Calculated properties

cadmium zinc tin oxide (CdZnSn2O6) (Pmc2_1, #26); the study of doping limits (r2SCAN, against HSE06's band edges); n-type doping limit below the conduction band minimum -1.02 eV; E_pin(p-type) − E_VBM 2.01 eV
GeSb2Te5 (C2/m); r2SCAN+rVV10; heat of formation 0.00 eV/atom
bismuth ruthenium oxide (BiRuO5) (P1, #1), (001) facet; r2SCAN+rVV10; EA (semi-local DFT) 6.67 eV; E_vac − E_VBM (semilocal DFT) 6.95 eV
CsGaTeS (Cc, #9); DFT-r2SCAN; volume 37.4 Å3/atom
TaO2Cl (Cmcm); DFT-HSE06; volume 19.7 Å3/atom
K3GaCrN4 (Pnna); DFT-r2SCAN; modulus of rigidity 23 GPa; elastic modulus (E) 59 GPa
zinc indium selenide (ZnIn2Se4) (Fd-3m, #227); DFT-r2SCAN; volume 24.9 Å3/atom; vs observed: ZnIn2Se4 (I-4): volume 26.60 Å³/atom (diffraction)
Dy3Ni6Al2 (Im-3m); DFT-r2SCAN; bulk elastic modulus 110 GPa
Sr3Lu(BO3)3 (P6_3mc, #186); DFT-HSE06; volume 12.7 Å3/atom
Hg9Cd9Zn2Te4S16 (P2, #3); r2SCAN+rVV10; mass per unit volume 6.30 g/cm³; formation energy with respect to competing phases 37 meV per atom; cohesive energy 2.54 eV/atom
Hf2ZrTa2FeOs6Ir3Al5 (011) surface (P1, #1), spin-paired calculation; DFT-r2SCAN (remark: may be polar); γ_surf 3.05 J/m2
gallium vanadium fluoride (GaVF5) (C2/c, #15), (110) facet; r2SCAN+U; γ_surf 0.76 J/m2
CaAlTaO5 (P21/c), (110) surface, against: SiC; DFT-r2SCAN (remark: about 0.8 eV more on a face of like energy); E_vac − E_VBM (semilocal DFT) 6.92 eV; EA (semi-local DFT) 2.43 eV
Fe5GeB2 (I4/mcm, #140); DFT-r2SCAN; heat of formation -0.16 eV/atom
CuGeAsTe (C2/m, #12); r2SCAN+rVV10; mass per unit volume 5.85 g/cm³; formation energy with respect to competing phases 45 meV per atom; cohesive energy 3.48 eV/atom; density of states at the Fermi energy 0.26 per eV per atom
thorium tantalum sulfide (ThTa4S8) (P6_3/mmc, #194); DFT-r2SCAN; heat of formation -1.48 eV/atom
iron chromium oxide (Fe2Cr3O12) (Pbcn, #60), (100) facet; r2SCAN+U+rVV10; VBM depth below vacuum 8.17 eV
Mo3SClF23 (P1, #1); optB86b-vdW; magnetic moment per atom 0.00 μB/atom
AgAuScInO4 (11-20) surface (R3m, #160); r2SCAN+rVV10; γ_surf 1.28 J/m2
lithium gallium sulfide (Li7Ga9S16) (P1, #1); r2SCAN+rVV10; magnetic moment per atom 0.00 μB/atom
LiMn2Si2Te6 (P312, #149); DFT-r2SCAN; heat of formation -0.39 eV/atom
vanadium tungsten germanide (VW4Ge) (I4/mmm, #139); DFT-r2SCAN; magnetic moment per atom 0.00 μB/atom
potassium zinc scandium selenide (KZn2ScSe4) (P-3m1, #164); DFT-HSE06; calculated direct gap Eg^dir 2.45 eV; calculated E_gap with SO coupling 2.21 eV; mass per unit volume 4.43 g/cm³; formation energy with respect to competing phases 35 meV per atom
potassium scandium iridium oxide (K15Sc7Ir8O30) (C2/m, #12), gap: HSE06, wavelength: 589, thickness: 500; an independent-particle absorption spectrum (r2SCAN, shifted to HSE06's gap); calculated energy of the absorption threshold above the fundamental gap 0.40 eV; refractive index n (λ = 589 nm) 2.12; Δn(589 nm) 0.193
RbLiBa2Hg2Se2S2F2 (C2/m, #12); r2SCAN+rVV10; bulk elastic modulus 40 GPa
cobalt nickel silicide (Co3NiSi8) (P4/mmm, #123); DFT-r2SCAN; bulk elastic modulus 178 GPa
nickel vanadium oxide (Ni6V2O9) (R-3, #148); r2SCAN+U; mass per unit volume 6.06 g/cm³; formation energy with respect to competing phases 52 meV per atom
potassium yttrium silver telluride (KY2AgTe4) (Cmcm, #63); r2SCAN+rVV10; modulus of rigidity 18 GPa; elastic modulus (E) 47 GPa
CsMg4Ga5Te12 (P1); DFT-r2SCAN; bulk elastic modulus 25 GPa
calcium yttrium hafnium selenide (CaY2HfSe6) (C2/m, #12); r2SCAN+rVV10; modulus of rigidity 27 GPa; elastic modulus (E) 66 GPa
IrPd11Au4Sn12Sb4 (Cm, #8); DFT-r2SCAN; bulk elastic modulus 111 GPa
calcium palladium arsenide (CaPdAs) (Pnma, #62); r2SCAN+rVV10; modulus of rigidity 42 GPa; elastic modulus (E) 109 GPa